ordered Ba2Zn2Si0.5Ge0.5Pb in Imm2 by HISS -> electronic density of states near the Fermi level (within about 0.4 eV) 0.238 states/eV per atom, E_mix (ref. Ba2Zn2SiPb and Ba2Zn2GePb, both P-6m2) -0.184 meV per atom
Cu2Sb in P63/mmc by HSE06 hybrid DFT -> electronic density of states near the Fermi level (within about 0.2 eV) 0.288 states/eV per atom
TaCu3 in P4/mmm by HSE06 hybrid DFT -> electronic density of states near the Fermi level (within about 0.4 eV) 0.847 states/eV per atom, Γ-point frequency of the computational cell's topmost phonon branch 161.6 1/cm
ordered Al2Se0.5S2.5 in P1 by PBE0 -> compression modulus 32 GPa
L12 PtFe3, -2.4% biaxial strain in the (110) plane by MEAM (force field) (remark: without LO-TO splitting) -> highest-frequency Γ mode without LO–TO splitting 255 1/cm
AlCd2CuS4 in I-4, on the lattice of CuHg2AlS4 by B3PW91 -> calculated bandgap 2.45 eV
SrZrF6 in P312 by r2SCAN meta-GGA -> static dielectric constant 6.5
BaAlZn2 in Fm-3m by HSE12s -> ⟨v_F⟩ 9.680 10⁵ m/s
ordered Nb0.25Ta0.75 in Immm, at 8 GPa by PET-OMAD-S (machine-learned potential) (remark: without LO-TO splitting) -> highest-frequency Γ mode without LO–TO splitting 196 1/cm
C2ClNO in P-1, at 6 GPa by DD-RSH-CAM -> calculated smallest direct gap 6.029 eV
Ga2NP in P3m1 by HSE06 hybrid DFT -> calculated bandgap 0.00 eV
Cu2TaScCa in I-4m2 by optB88-vdW (remark: doubtful: it relaxed to a cell whose proportions differ from the given one's by over 8%) -> ΔE_f 0.16 eV atom⁻¹
Pt2NiAl in P4/mmm by DFT (PBEsol) -> electronic density of states near the Fermi level (within about 0.2 eV) 0.889 states/eV per atom, ⟨v_F⟩ 2.915 10⁵ m/s, Hill shear modulus 100.4 GPa, Young's modulus (Voigt–Reuss–Hill average) 263.8 GPa, elastic modulus C11 347.2 GPa, elastic modulus C12 184.1 GPa
VCo3Al2 in P4/mmm, +2.4% uniaxial strain along [001] by HISS (remark: doubtful) -> average volume per atom 12.3 Å³/atom
NiCo2Ge2 in R3m, at 8 GPa by DFT (PBEsol) -> average volume per atom 11.2 Å³/atom
AuBiOSe in Cmme by LDA (VWN) -> electronic density of states near the Fermi level (within about 0.2 eV) 0.033 states/eV per atom
Ga6InAs5Sb2 in Imm2, +2% biaxial strain in the (001) plane by PET-OMAD-S (machine-learned potential) -> wavenumber of the lowest-lying optical phonon at the Brillouin zone centre (negative if imaginary) 35.91 1/cm
Ca2LiSbO in P4/mmm by DFT (PBEsol) -> Hill shear modulus 48.55 GPa, Young's modulus (Voigt–Reuss–Hill average) 115.0 GPa, elastic modulus C11 128.6 GPa, elastic modulus C12 29.49 GPa, elastic modulus C13 34.44 GPa
ordered Zr0.5Ti0.5O2 in C2, +3% biaxial strain in the (001) plane, other dimensions held by HSE06 hybrid DFT -> calculated smallest direct gap 4.888 eV [experiment: unstrained Zr0.5Ti0.5O2 (alloy, Pbcn): band gap 3.65 eV (diffuse reflectance at room temperature)]
TaNO in I4_1md, +1.5% biaxial strain in the (001) plane, other dimensions held by r2SCAN meta-GGA (remark: without LO-TO splitting) -> highest-frequency Γ mode without LO–TO splitting 785 1/cm [experiment: unstrained TaNO (P21/c): highest zone-centre phonon 835 cm⁻¹ (powder, Raman at ambient conditions)]
VInO2 in R-3m, +4.5% shear strain between [0001] and [1-100] by HSE06 hybrid DFT -> electronic density of states near the Fermi level (within about 0.2 eV) 0.034 states/eV per atom, spin polarization around the Fermi energy -23.80 %, largest on-site spin moment 1.667 μ_B, ΔE vs. the undeformed cell 3.528 meV per atom, shear stress τ 1.886 GPa
AlCuTe2 in Pm, at 0.5 GPa by HSE06+D3(BJ) (remark: doubtful; without LO-TO splitting) -> highest-frequency Γ mode without LO–TO splitting 367 1/cm
Y2NiZn in P4/mmm by DFT-LDA -> wavenumber of the lowest-lying optical phonon at the Brillouin zone centre (negative if imaginary) 96.39 1/cm
La2MgSiO6 in R-3 by DFT (PBEsol) -> static dielectric constant 24.7